First-principles data

Formula & Symmetry & System & experiment & Theory & V/N [A^3/atom] \\
\hline
TiC & P-6m2 & - & TiC (Fm-3m): volume = 10.13 Å³/atom (diffraction) & MS-B86bl & 10.9 \\
InGa7Se5S3 & P3m1 & at 4.5 GPa & - & HSE06+D3 & 21.7 \\